Ba7In13 [P-3m1, no. 164]
functional: r2SCAN meta-GGA
bulk modulus: 35 GPa

potassium metavanadate [Pbcm, no. 57]
functional: r2SCAN meta-GGA
bulk modulus: 32 GPa
expt.: bulk modulus 84.7 GPa (single crystal, isothermal, linear P-V fit, single-crystal XRD)

Ca2Zn2Al [Immm, no. 71]
functional: r2SCAN meta-GGA
bulk modulus: 48 GPa

C20H25NO5 [P1]
functional: r²SCAN+rVV10
bulk modulus: 12 GPa

MgGeWO6 [P-31c, no. 163]
functional: r2SCAN meta-GGA
bulk modulus: 140 GPa

Ba2Pd4AgGe3 [P-4m2, no. 115]
functional: r2SCAN meta-GGA
bulk modulus: 84 GPa

FeNi5 [Cmmm, no. 65]
functional: r2SCAN meta-GGA
bulk modulus: 213 GPa

Pd3V2S8 [P-3m1, no. 164]
functional: r²SCAN+rVV10
bulk modulus: 21 GPa

Y2MgNi2 [P4/mbm]
functional: r2SCAN meta-GGA
bulk modulus: 74 GPa

Ni2CuIn [I4/mmm, no. 139]
functional: r2SCAN meta-GGA
bulk modulus: 162 GPa

LaPd6Au [P4/mmm]
functional: r2SCAN meta-GGA
bulk modulus: 140 GPa

garnet-type Co3Al2Si3O12
functional: r²SCAN+U
bulk modulus: 187 GPa

Co2Rh5Pt5 [C2/m]
functional: r2SCAN meta-GGA
bulk modulus: 245 GPa

Ti2MnCoIr2Ga2 [P-4m2, no. 115]
functional: r2SCAN meta-GGA
bulk modulus: 182 GPa

HfRhPdPt [Pmmm, no. 47]
functional: r2SCAN meta-GGA
bulk modulus: 228 GPa

Rb3Os2Br9 [P6_3/mmc, no. 194]
functional: r²SCAN+rVV10
bulk modulus: 18 GPa

Cu2CoO3 [Pmmn, no. 59]
functional: r²SCAN+U
bulk modulus: 114 GPa

Nb2WMo8 [C2/m, no. 12]
functional: r2SCAN meta-GGA
bulk modulus: 258 GPa

Sr2Au5Sn2 [C2/m, no. 12]
functional: r2SCAN meta-GGA
bulk modulus: 57 GPa

MgMn2O4 [I41/a]
functional: r²SCAN+U
bulk modulus: 161 GPa
expt.: MgMn2O4 (tetragonal spinel, I41/amd): bulk modulus 156 GPa (high-pressure synchrotron powder XRD)

YPd12Bi3 [P4/mmm, no. 123]
functional: r2SCAN meta-GGA
bulk modulus: 140 GPa

BaAgAu4In2 [R-3m]
functional: r2SCAN meta-GGA
bulk modulus: 66 GPa

HoNiGa4 [Cmcm]
functional: r2SCAN meta-GGA
bulk modulus: 101 GPa

Sr2YPd4Sn3 [P-4m2, no. 115]
functional: r2SCAN meta-GGA
bulk modulus: 77 GPa

Sc3Ni4Si4 [Immm, no. 71]
functional: r2SCAN meta-GGA
bulk modulus: 151 GPa

Li2Sr3 [P4_2/mnm, no. 136]
functional: r2SCAN meta-GGA
bulk modulus: 13 GPa

La3RuBi [P63/mmc]
functional: r²SCAN+rVV10
bulk modulus: 44 GPa

BaB6 [Pm-3m]
functional: r2SCAN meta-GGA
bulk modulus: 150 GPa

Mn(SO4)(OH)·2H2O [P21/c]
functional: r²SCAN+U+rVV10
bulk modulus: 50 GPa

Li2MnP2O7 [P2_1/c, no. 14]
functional: r²SCAN+U
bulk modulus: 76 GPa

YMn2Si2 [I4/mmm, no. 139]
functional: r2SCAN meta-GGA
bulk modulus: 128 GPa

Ca5Ta4O15 [P-3c1, no. 165]
functional: r2SCAN meta-GGA
bulk modulus: 154 GPa